Within DFT-PBEsol, neptunium silicide (NpSi3) (space group No. 123) is found to have a mean atomic volume of 16 Å^3/atom.
Within SevenNet-l3i5 (machine-learned potential), Rb2TaBr2I4 (space group No. 139) is found to have a mean atomic volume of 41 Å^3/atom.
La2Pd3CuGa4 (space group P-4m2) was studied in DFT-r2SCAN, where its mean atomic volume equals 19 Å^3/atom.
Within DFT (LDA), intermetallic ZrRhAl5 (space group No. 123) (-0.8% (100) biaxial strain) is found to have a mean atomic volume of 16 Å^3/atom.
Within PET-OMat-S (machine-learned potential), manganese rhodium cobalt germanide (MnRhCoGe) (space group No. 216) (+2% axial strain in the [111] direction) is found to have a mean atomic volume of 13 Å^3/atom.
CrSeO6 (space group No. 123) was studied in CHGNet 0.3.0 (machine-learned potential), where its mean atomic volume equals 12 Å^3/atom.
W6S3O (space group Amm2) was studied in rVV10, where its mean atomic volume equals 17 Å^3/atom.
Within DFT-PBEsol, Rb2SBr4 (space group No. 139) is found to have a mean atomic volume of 36 Å^3/atom.
Within PET-MAD-S 1.6 (machine-learned potential), intermetallic LaLi3Al2 (space group No. 191) is found to have a mean atomic volume of 21 Å^3/atom.
As2InSe4Cl (space group No. 12) was studied in DFT-PBEsol, where its mean atomic volume equals 24 Å^3/atom.
neon (space group No. 225) was studied in rVV10 (remark: doubtful: two programs disagree under rVV10), where its mean atomic volume equals 19 Å^3/atom.
Within DFT-HSE06, SrAsH (space group No. 160) (-1.5% (0001) biaxial strain) is found to have a mean atomic volume of 22 Å^3/atom.
chalcopyrite magnesium silicon phosphide (-3% axial strain in the [110] direction) was studied in DFT-HSE06, where its mean atomic volume equals 21 Å^3/atom. Measurements on unstrained MgSiP2 (I-42d) find a volume of 20.65 Å³/atom (diffraction).
Within PET-OMat-S (machine-learned potential), intermetallic Ti5Pb3 (space group No. 193) (-1.2% axial strain in the [0001] direction) is found to have a mean atomic volume of 20 Å^3/atom.
intermetallic WNi7 (space group No. 225) was studied in DFT-PBEsol, where its mean atomic volume equals 11 Å^3/atom.
Within DFT-r2SCAN, cobalt gallium carbide (Co3GaC) (space group No. 221) is found to have a mean atomic volume of 10 Å^3/atom.
Within PET-MAD-S 1.6+D3(BJ) (machine-learned potential), ZnTe (space group R3m) is found to have a mean atomic volume of 28 Å^3/atom. Experiment gives ZnTe (F-43m) a volume of 28.22 Å³/atom (diffraction).
intermetallic Rh2Mg2Sn (space group No. 164) was studied in PET-OMAD-S (machine-learned potential), where its mean atomic volume equals 18 Å^3/atom.
Within r²SCAN+D3(BJ)-ATM, monoclinic Cu2SiS3 (+1.5% (001) biaxial strain) is found to have a mean atomic volume of 18 Å^3/atom.
Ga4Al4Se7S (space group P3m1) (+1.5% biaxial strain in the (0001) plane) was studied in HSE06+D3, where its mean atomic volume equals 25 Å^3/atom.
Bi2InO4F (space group No. 12) (+0.8% (001) biaxial strain) was studied in DFT-PBEsol, where its mean atomic volume equals 14 Å^3/atom.
intermetallic TiPt2Al (space group No. 123) was studied in EAM (force field) (remark: doubtful: it relaxed to a cell whose proportions differ from the given one's by over 8%), where its mean atomic volume equals 16 Å^3/atom.
titanium molybdenum tantalum carbide (TiMoTaC3) (space group No. 15) was studied in DFT-r2SCAN, where its mean atomic volume equals 11 Å^3/atom.
strontium magnesium hydride (Sr2MgH6) (space group No. 164) (+2% axial strain in the [11-20] direction) was studied in mBEEF, where its mean atomic volume equals 13 Å^3/atom.